Computed values

Experimentally, ScNi2 (Fd-3m) has a volume of 13.84 Å³/atom (diffraction).
Q: What does DFT (LDA) give for ScNi2 (Fd-3m)?
A: The V/N is 12.7 Å³/atom.

As measured, K2EuGeSe5 (P21/c) has a band gap of 1.84 eV (monoclinic).
Task: estimate the B3LYP result for K2EuGeSe5 (P21/c).
Answer: theoretical lowest direct bandgap 2.00 eV

Experiment gives Zn2PN3 (Cmc21) a band gap of 3.7 eV (powder, diffuse reflectance).
Task: estimate the an optimally tuned hybrid with spin-orbit coupling result for Zn2PN3 (Cmc21) (on the r2SCAN structure).
Answer: theoretical energy gap 4.66 eV

Q: What does SCAN give for molybdenum sesquisulfide (Mo2S3) (P21/m)?
A: The magnetic moment per atom is 0.03 Bohr magnetons per atom.

Q: What does revPBE+D3 give for titanium tin carbide MAX phase?
A: The elastic constant C33 is 300 GPa, the elastic constant C44 is 120 GPa and the elastic constant C66 is 105 GPa.

When GaSb (F-43m) is measured, the C44 is 43.3 GPa (zincblende, single crystal).
Q: What does r2SCAN0 give for zinc-blende GaSb (F-43m)?
A: The elastic constant C33 is 95.7 GPa, the elastic constant C44 is 49.7 GPa and the elastic constant C66 is 49.7 GPa.

Measurements on CeC2 (I4/mmm) find an ordered moment of 1.74 μB (for Ce, 5 K, neutron powder diffraction).
Q: What does DFT (PBE) give for tetragonal CeC2 (I4/mmm)?
A: The spin moment per Ce atom is 0.00 μ_B.

In the lab, Zn2Te3O8 (C2/c) shows a = 12.681, b = 5.2, c = 11.786 Å (single crystal, single-crystal X-ray diffraction, on the paper's own axes).
Q: What does r2SCAN+D3 give for zincospiroffite (Zn2Te3O8)?
A: The cell parameter a is 12.596 Å, the b-axis lattice constant is 5.164 Å, the cell parameter along the c axis is 11.717 Å and the interaxial angle β is 99.55 degrees.

Task: estimate the rev-vdW-DF2 result for layered perovskite distrontium ruthenate (I4/mmm).
Answer: spin moment per Ru atom 0.00 μ_B

Q: What does DFT (r2SCAN) give for defect chalcopyrite zinc thiogallate?
A: The heat of formation is -0.89 eV atom⁻¹.

Experiment gives FePt (P4/mmm) an ordered moment of 2.8 μB (for Fe, by neutron diffraction, on a bulk sample).
Q: What does DFT (r2SCAN) give for fct iron platinum?
A: The spin moment per Fe atom is 3.29 μ_B and the spin moment per Pt atom is 0.40 μ_B.

As measured, YIr (Pm-3m) has a volume of 19.65 Å³/atom (diffraction).
Q: What does vdW-DF3-opt2 give for B2 YIr?
A: The V/N is 19.7 Å³/atom.

Task: estimate the hybrid DFT (HSE06) result for Ba(N3)2 (P21/m).
Answer: V/N 16.5 Å³/atom

Q: What does DFT (r2SCAN) give for CsYTe3O8 (R-3)?
A: The theoretical lowest direct bandgap is 3.90 eV.

As measured, NaSc(SeO3)2 (Pnma) has an optical gap of 5.5 eV (298 K, UV-vis diffuse reflectance).
Task: estimate the r2SCAN with independent particles and HSE06's gap, where absorption reaches 1 per μm result for NaSc(SeO3)2 (Pnma) (on the r2SCAN structure) (remark: by direct transitions alone, 0.23 eV above the indirect gap).
Answer: theoretical optical gap 5.61 eV

In the lab, Fe2SiO4 (Pnma) shows a = 4.821, b = 10.479, c = 6.091 Å (olivine, 300 K, Pbnm setting, neutron powder diffraction, on the paper's own axes).
Task: estimate the DFT (r2SCAN) result for fayalite (iron orthosilicate).
Answer: cell parameter a 10.406 Å, b-axis lattice constant 6.055 Å and cell parameter along the c axis 4.821 Å

Task: estimate the DFT (PBE) result for SmBiW2O9 (Pnma) (remark: 4f levels left out).
Answer: theoretical energy gap 3.01 eV

Measurements on MoO3 (Pnma) find a = 3.97, b = 13.86, c = 3.71 Å (orthorhombic alpha, Pbnm setting, X-ray diffraction, on the paper's own axes).
Q: What does LAK give for α-molybdenum trioxide?
A: The cell parameter a is 14.116 Å, the b-axis lattice constant is 3.671 Å and the cell parameter along the c axis is 4.006 Å.

Task: estimate the hybrid DFT (HSE06) result for sulvanite-type copper niobium selenide.
Answer: V/N 23.6 Å³/atom

Q: What does hybrid DFT (HSE06) give for BaV2O6·H2O (P212121)?
A: The isotropic modulus of rigidity is 16.4 GPa, the isotropic Young's modulus is 41.2 GPa, the isotropic Poisson's ratio is 0.257, the elastic constant C11 is 58.0 GPa, the elastic constant C12 is 23.9 GPa and the elastic constant C13 is 18.6 GPa.

Measurements on SrO (Fm-3m) find a = 5.16 Å (diffraction).
Task: estimate the DFT (PBEsol) result for rocksalt strontium oxide (Fm-3m).
Answer: cell parameter a 5.129 Å

Q: What does LAK give for half-Heusler LiCdP?
A: The V/N is 19.8 Å³/atom.

Measurements on GeS (Pnma) find a volume of 20.48 Å³/atom (diffraction).
Q: What does AM05 give for orthorhombic germanium monosulfide (Pnma)?
A: The V/N is 20.0 Å³/atom.

Task: estimate the optB88-vdW result for orthorhombic Fe7C3 (Pnma).
Answer: spin moment per Fe atom 1.84 μ_B

Task: estimate the r2SCANh result for LiNO3 (R-3c).
Answer: V/N 9.4 Å³/atom

As measured, TbB4 (P4/mbm) has a bulk modulus of 176.1 GPa (powder, 295 K, diamond-cell XRD to 10 GPa).
Task: estimate the DFT (LDA) result for TbB4 (P4/mbm).
Answer: compression modulus 198 GPa

Experimentally, CeSi (Pnma) has a = 8.301, b = 3.966, c = 5.965 Å (295 K, neutron powder diffraction, on the paper's own axes).
Q: What does DFT (r2SCAN) give for CeSi (Pnma)?
A: The cell parameter a is 8.281 Å, the b-axis lattice constant is 3.962 Å and the cell parameter along the c axis is 5.962 Å.

As measured, PbTe (Fm-3m) has a formation enthalpy of -73.2 kJ/mol (B1, 298 K).
Task: estimate the rVV10 result for rock-salt PbTe (Fm-3m).
Answer: heat of formation -0.40 eV atom⁻¹

Q: What does BEEF-vdW give for cubic Laves phase HoIr2?
A: The heat of formation is -0.83 eV atom⁻¹.

Measurements on Mn2SiO4 (Pnma) find a shear modulus of 54.6 GPa (olivine, single crystal, 298 K, Hill average of single-crystal constants, resonance) and a Poisson's ratio of 0.314 (olivine, single crystal, 298 K, Hill average of single-crystal constants, resonance).
Task: estimate the DFT (LDA) result for Mn2SiO4 (Pnma).
Answer: isotropic modulus of rigidity 46.3 GPa, isotropic Young's modulus 125 GPa, isotropic Poisson's ratio 0.347, elastic constant C11 165 GPa, elastic constant C12 97.5 GPa and elastic constant C13 95.7 GPa

Task: estimate the r2SCAN+U result for manganese metasilicate (MnSiO3) (P21/c).
Answer: cell parameter a 9.616 Å, b-axis lattice constant 9.234 Å, cell parameter along the c axis 5.318 Å and interaxial angle β 102.89 degrees

Experimentally, Ag2MoO4 (Fd-3m) has a formation enthalpy of -840.6 kJ/mol (298.15 K).
Task: estimate the BEEF-vdW result for Ag2MoO4 (Fd-3m).
Answer: heat of formation -1.22 eV atom⁻¹